BaYCu2Pb2 in P-3m1, No. 164 | revTPSS | formation energy from the elements: -0.35 eV per atom
La2AlSi in Amm2, No. 38, (010) biaxial strain, ε = -4.5% | DFT (r2SCAN) | electronic density of states near the Fermi level (within about 0.2 eV): 0.634 states/eV per atom | strain-induced change in total energy: 37.95 meV/atom | mean in-plane stress (negative in compression): -5.085 GPa
Rb2GeBr2I2 in I4/mmm, No. 139, (001) biaxial strain, ε = +2% | DFT (r2SCAN) | electron band mass: 0.22 mₑ
HfRhGa in P-62m, No. 189 | r2SCAN+SOC (remark: doubtful) | electronic density of states near the Fermi level (within about 0.2 eV): 0.552 states/eV per atom
Ta5Cr4Ni in P4/mmm | HISS | atomic volume: 14.5 Å³ per atom
Sr2Mn4PbSi3 in Amm2, No. 38 | DFT-PBEsol | mass density: 6.197 g/cc | average nearest-neighbor distance: 2.546 angstrom | unit-cell edge length a: 5.803 angstrom | unit-cell edge length b: 5.746 angstrom | cell parameter along the c axis: 11.03 angstrom | ⟨dNN⟩ (Pb site, 4-fold coordination): 2.629 angstrom
tungsten(IV) selenide in P2_1/m, No. 11 | r2SCAN+D3(BJ) | formation energy from the elements: -0.51 eV per atom; vs measured: WSe2 (P63/mmc): formation enthalpy = -190 kJ/mol, or -0.64 eV per atom (at 298 K)
Sn5Ge10Pb in P3m1, No. 156 | DFT (r2SCAN) | atomic volume: 27.7 Å³ per atom
La3PtGa5 in P-62m | DFT-PBEsol | formation energy from the elements: -0.74 eV per atom
MoSiO2 in P3m1, No. 156, under 4 GPa | rev-vdW-DF2 | electronic density of states near the Fermi level (within about 0.2 eV): 0.310 states/eV per atom | average Fermi velocity: 5.755 10⁵ m/s
ScHf4Fe5 in P4/mmm, No. 123 | DFT-PBEsol | electronic density of states near the Fermi level (within about 0.2 eV): 0.364 states/eV per atom
Fe5Co2Ni in R3m, No. 160, (0001) biaxial strain, ε = +1.2% | DFT-PBEsol | calculated band gap: 0.00 eV
Sn3Se4Te2 in P-6m2, No. 187 | mTASK (remark: doubtful) | electronic density of states near the Fermi level (within about 0.2 eV): 0.391 states/eV per atom
C10H8Br2Cl2N2Pt in P-1, No. 2, under 2 GPa | HSE06+D3(BJ) | calculated band gap: 3.07 eV
nitrosyl fluoride in P2_12_12_1, No. 19 | SevenNet-0+D3(BJ) (machine-learned potential) (remark: doubtful: it relaxed to a cell whose proportions differ from the given one's by over 8%) | formation energy from the elements: -0.53 eV per atom
BaAs3 in C2/m, No. 12, -2% uniaxial deformation along [001] | DFT-PBEsol | atomic volume: 26.4 Å³ per atom
Pb2Sn2STe3 in P4mm | LDA (VWN) (remark: doubtful: the gap is so narrow that the bands may be crossed or inverted) | calculated lowest direct bandgap: 0.114 eV
Ru2RhAl4 in R-3m | optB86b-vdW | atomic volume: 14.8 Å³ per atom
HfWSe4 in P2/m, No. 10 | rVV10 | atomic volume: 23.2 Å³ per atom
YFeGa in P4/nmm, No. 129, (110) biaxial strain, ε = -1% | DFT-PBEsol | reflectance at 589 nm: 50.48 % | n(589 nm): 2.567 | extinction coefficient k at 589 nm: 2.830 | n(193 nm): 1.498 | extinction coefficient k at 193 nm: 1.821
InBiSi2O7 in C2, No. 5 | vdW-DF3-opt1 | electron band mass: 1.16 mₑ
Sc5InN6 in P2/m, No. 10 | TPSS | electron band mass: 0.28 mₑ
MgMnMo2O8 in P2, +1% biaxial strain in the (010) plane, other dimensions held | hybrid DFT (HSE06) | magnetic moment per atom: 0.42 μB/atom
Au2N2C2SO in Pm, No. 6 | rev-vdW-DF2 | electron band mass: 0.89 mₑ
Ce2CoIr3B4C2 in C222, No. 21 | r2SCAN-L (remark: doubtful: the average over energy may be far from the value at the Fermi level itself, and can even change the other way) | electronic density of states near the Fermi level (within about 0.4 eV): 1.096 states/eV per atom
MgPb3S4 in R-3m | SevenNet-l3i5 (machine-learned potential) | atomic volume: 24.7 Å³ per atom
Ta6CuP2 in P-62m, No. 189 | PET-MAD-S 1.6 (machine-learned potential) (remark: doubtful: the cell is unstable against strain in DFT) | bulk modulus: 206 GPa
VSnS2Se2 in P-3m1, No. 164 | DFT-PBEsol | calculated band gap: 0.00 eV
MnCu5As in P4/mmm, No. 123, under 10 GPa | DFT-PBEsol | magnetic moment per atom: 0.55 μB/atom
In4SnC2S in P-6m2 | TPSS | electronic density of states near the Fermi level (within about 0.2 eV): 0.213 states/eV per atom
RbInAs in C2/m, No. 12 | DFT-PBEsol | formation energy from the elements: -0.40 eV per atom
MnAu2Ga in Pmmm, No. 47 | DFT (r2SCAN) | magnetic moment per atom: 0.00 μB/atom